Simulation summary

According to r2SCAN meta-GGA, uranium platinum germanide (UPtGe) (Imm2) has a volume of 20 Å³/atom. In the lab, it shows a volume of 19.49 Å³/atom (diffraction).

According to r2SCAN+U, Na<sub>3</sub>FeB<sub>4</sub>O<sub>9</sub> (P2<sub>1</sub>/m) has a volume of 11 Å³/atom.

According to r2SCAN meta-GGA, intermetallic ZrTi<sub>5</sub>Sn<sub>3</sub> (P6<sub>3</sub>/mcm) has a volume of 19 Å³/atom.

At the r2SCAN+U level, potassium neptunium chloride (K<sub>3</sub>NpCl<sub>6</sub>) (P2<sub>1</sub>/c) shows a volume of 32 Å³/atom.

At the r2SCAN+rVV10 level, CsRhGe (P4/nmm) shows a volume of 35 Å³/atom.

At the r2SCAN meta-GGA level, hafnium palladium phosphide (Hf<sub>5</sub>Pd<sub>9</sub>P<sub>7</sub>) (Amm2) shows a volume of 16 Å³/atom. Experiment gives Hf5Pd9P7 (Amm2) a volume of 15.42 Å³/atom (diffraction).

According to r2SCAN meta-GGA, Ce(CN<sub>2</sub>)F (Cmcm) has a volume of 13 Å³/atom.

At the r2SCAN meta-GGA level, lanthanum rhodium germanide (La<sub>4</sub>Rh<sub>4</sub>Ge<sub>3</sub>) (C2/c) shows a volume of 21 Å³/atom.

At the r2SCAN+rVV10 level, La7RuCl12 (R-3) shows a volume of 32 Å³/atom.

According to r2SCAN meta-GGA, Ca2OSe (P4/nmm) has a volume of 21 Å³/atom.

According to r2SCAN+rVV10, MgSn4Se5 (R-3m) has a volume of 26 Å³/atom.

At the r2SCAN meta-GGA level, CuSbOS (P4/nmm) shows a volume of 15 Å³/atom.